Hf5ZrN4O6 (Cm), point defect V_Hf^{×} (site 4 of 5), 32-atom cell by optB86b-vdW (remark: doubtful: differences from other cells or methods may come from unequal k-meshes, smearings or other settings) → largest local magnetic moment (spin contribution) 0.779 μ_B
(001) Rb2CoF4 surface (I4/mmm), 20.5 Å film by r²SCAN → WF 2.32 eV
Nb2W2S5Se3 (P1), point defect P_Se (site 1 of 3), 1 in 6 by PET-MAD-S 1.6 (machine-learned potential) (remark: doubtful: it includes the strain energy of another functional's geometry) → ΔE_sub 0.92 eV
TaV2N (C2/m), (001) surface, 11.2 Å film by HSE06 (remark: doubtful) → largest local magnetic moment (spin contribution) 2.404 μ_B
ZnAl3, (110) film, about 8 Å thick ({100} on the underlying cubic axes) by LDA → WF 4.57 eV
CdHg2S2Se (C2), point defect Cd_i^{×}, 24-atom cell, from the pure elements by MACE-MPA-0+D3(BJ) (machine-learned potential) → formation energy E_f 0.64 eV
Mg3Y4Ga (P4/mmm), In substituting for Mg (next to 6 Mg and 8 Y), 1 in 12 by optB88-vdW → electronic density of states near the Fermi level (within about 0.4 eV) 0.866 states/eV per atom
Hf2ZrS3Se3 (P31m), ultrathin sheet, 2 layers by mTASK (remark: doubtful) → ionisation energy 6.26 eV
(001) erbium manganite surface (Pnma), 5.2 Å film by HSE12s → magnetic moment 1.40 μ_B/atom
KInH (R-3m), point defect Na_K, 1 in 8 by HSE06 (remark: doubtful: it includes the strain energy of another functional's geometry) → ΔE_sub 0.35 eV
Y8SnSb3Te4 (R-3m), point defect Lu_Y (next to 2 Sb, 1 Sn and 3 Te), 6.25% Lu by PBEsol → electronic density of states near the Fermi level (within about 0.4 eV) 0.336 states/eV per atom
(001) Pd4P surface (I41/a), 5.6 Å film by mBEEF → electronic density of states near the Fermi level (within about 0.2 eV) 0.598 states/eV per atom
La4Ag3Cu (P4/mmm) by vdW-DF-C09 → electronic density of states near the Fermi level (within about 0.2 eV) 1.153 states/eV per atom
Nb4Mo2Si3Ge (Amm2) by r²SCAN → density 7.696 g/cc, ⟨dNN⟩ 2.526 angstrom, cell parameter a 3.547 angstrom, unit-cell parameter b 9.363 angstrom, unit-cell parameter c 9.361 angstrom, mean bond length at the Si site for 9-fold coordination 2.601 angstrom
Cr8Rh (I4/mmm), neutral Cr vacancy (8-fold site), 27-atom cell by r²SCAN → electronic density of states near the Fermi level (within about 0.4 eV) 0.919 states/eV per atom
YTe2 (P4/nmm) by vdW-DF-C09 (remark: doubtful) → electronic density of states near the Fermi level (within about 0.4 eV) 0.161 states/eV per atom
(11-20) CuZnTe2 surface (P3m1), 4.1 Å film by PBEsol+D3(BJ) (remark: doubtful: it includes the strain energy of another functional's geometry) → surface energy 0.62 J m-2
Na2AcYS4 (P2/m), point defect As_S (next to 2 Ac, 3 Na and 1 Y), 1 in 16 by vdW-DF2 (remark: doubtful: differences from other cells or methods may come from unequal k-meshes, smearings or other settings) → largest local magnetic moment (spin contribution) 0.303 μ_B
Hf3Si2 (P4/mbm) by r²SCAN → cell parameter a 6.991 angstrom, unit-cell parameter c 3.660 angstrom; vs experiment: a = 6.988, c = 3.675 Å (X-ray diffraction)
orthorhombic copper cadmium germanium selenide, point defect As_Se (site 3 of 3), 1 in 16 by r²SCAN → cell parameter a 8.097 angstrom, unit-cell parameter b 6.874 angstrom, unit-cell parameter c 6.632 angstrom, average distance from the dopant site to its 4 nearest neighbors 2.410 angstrom, ΔV_atom/V_atom -0.154 %
(110) NH4At surface (P-43m), 6.2 Å film by r2SCAN+D3(BJ) → surface energy 0.20 J m-2
(110) YFeF6 surface (Fm-3m), 8.7 Å film by r²SCAN → magnetic moment 0.61 μ_B/atom
Ca2NiN2 (I4/mmm), point defect O_N, 1 in 12 by EV93 → total magnetization of the cell 1 μ_B, largest local magnetic moment (spin contribution) 1.028 μ_B
Nb2Ti3C5 (C2/m) by LDA → electronic density of states near the Fermi level (within about 0.2 eV) 0.293 states/eV per atom
TiNbAu8 (P4/m) by PBEsol → B0 183 GPa
VWB2 (Amm2) by PET-OMAD-S (machine-learned potential) → volume per atom 9.6 Å³ per atom
Na2TlNbO4 (I-42m), point defect Ne_i^{×}, 32-atom cell by HSE06 → calculated largest spacing between adjacent energy levels near the Fermi level 4.446 eV, calculated electronic gap between occupied and empty levels 4.446 eV
AlB2NSb2 (Cm) by r²SCAN → cell parameter a 6.120 angstrom, unit-cell parameter b 3.530 angstrom, unit-cell parameter c 8.796 angstrom, density 5.350 g/cc, ⟨dNN⟩ 1.986 angstrom, mean bond length at the Al site for 3-fold coordination 2.094 angstrom
ordered Ge0.75Si0.25 (R3m), point defect In_Ge (site 1 of 6), 1 in 24 by r²SCAN → ΔE_sub 0.81 eV
Cr4AlB6 MAB phase, point defect In_Al, 1 in 4 by r2SCAN+rVV10 → ΔE_sub 2.08 eV
(0001) V4Mo3 surface (R-3m), 6.2 Å film by LDA (remark: doubtful: it includes the strain energy of another functional's geometry) → surface energy 3.64 J m-2
fcc palladium, point defect Si_Pd, 1 in 27 by HISS → electronic density of states near the Fermi level (within about 0.4 eV) 1.050 states/eV per atom